{"compound": "cobalt nickel silicide Co4NiSi10", "space_group": "C2/m", "system": "-3.6% uniaxial deformation along [010]", "method": "DFT-PBE", "lattice constant a [Å]": 12.67, "lattice constant b [Å]": 3.660, "lattice constant c [Å]": 9.385, "density [g/cm³]": 4.994, "mean distance to the nearest neighbour [Å]": 2.303, "shortest distance from Ni to its first shell of neighbours [Å]": 2.327}
{"compound": "willemite-II Si3N4", "space_group": "I-43d", "system": "+1% uniaxial strain along [001]", "experiment": "unstrained Si3N4 (P63/m): volume = 10.40 Å³/atom (295 K, diffraction)", "method": "DFT-PBE", "volume [Å³/atom]": 10}
{"compound": "CdHgSSe", "space_group": "R3m", "method": "PW91", "volume [Å³/atom]": 28}
{"compound": "HgSbSe2", "space_group": "P3m1", "method": "AM05", "volume [Å³/atom]": 32}
{"compound": "Cu-Au-Sn compound CuAuSn", "space_group": "I4/mmm", "system": "-4.5% isotropic strain within the (110) plane", "method": "PBE+D3(BJ)", "density of states within about 0.2 eV of the Fermi level [states/eV per atom]": 0.336}
{"compound": "Li2HgSiTe4", "space_group": "I-42m", "method": "SevenNet-0 (machine-learned potential)", "formation energy [eV/atom]": -0.5}
{"compound": "wurtzite GaN", "system": "+1% uniaxial deformation along [1-100]", "experiment": "unstrained GaN (P63mc): highest zone-centre phonon = 692 cm⁻¹ (300 K, inelastic x-ray scattering)", "method": "PET-OMat-S (machine-learned potential)", "remark": "without LO-TO splitting", "highest zone-center phonon frequency [cm-1]": 667}
{"compound": "Ta2AuCu", "space_group": "Pmmm", "method": "MACE-MPA-0 (machine-learned potential)", "shear modulus (Hill average) [GPa]": 59.63, "Young's modulus (Hill average) [GPa]": 162.0, "Poisson's ratio (Hill average)": 0.359, "longitudinal speed of sound in a polycrystal [km/s]": 4.127, "transverse speed of sound in a polycrystal [km/s]": 1.937, "elastic Debye temperature [K]": 256.2}
{"compound": "Hf4SO7", "space_group": "P1", "method": "SevenNet-l3i5 (machine-learned potential)", "lowest optical phonon at the zone centre (negative if imaginary) [cm⁻¹]": 78.68}
{"compound": "scandium yttrium nitride Sc7YN8", "space_group": "Cmmm", "method": "DFT (LDA)", "formation energy [eV/atom]": -2.3}
{"compound": "hcp Al", "space_group": "P63/mmc", "method": "PBE+rVV10L", "lowest optical phonon at the zone centre (negative if imaginary) [cm⁻¹]": 132.7}
{"compound": "GeSi3O8", "space_group": "Cmmm", "system": "+1.6% isotropic strain within the (001) plane", "method": "PET-OMAD-S+D3(BJ) (machine-learned potential)", "energy relative to the unstrained cell [meV/atom]": 6.058, "mean in-plane stress, positive in tension [GPa]": 7.187}
{"compound": "dysprosium manganese germanide DyMnGe3", "space_group": "P6_3/mmc", "method": "DFT-PBE", "lattice constant a [Å]": 6.104, "lattice constant c [Å]": 5.591}
{"compound": "Fe-Co-Ni compound Fe8Co7Ni", "space_group": "P4/mmm", "method": "EAM (force field)", "volume [Å³/atom]": 11}
{"compound": "hafnium zirconium sulfide HfZr3S8", "space_group": "I-42m", "method": "GFN1-xTB (tight binding)", "remark": "doubtful", "hole mass (harmonic mean over directions) [m_e]": 1.105}
{"compound": "B2 MgSc", "method": "DFT-r2SCAN", "density of states within about 0.2 eV of the Fermi level [states/eV per atom]": 1.060, "mean Fermi velocity [10⁵ m/s]": 3.631}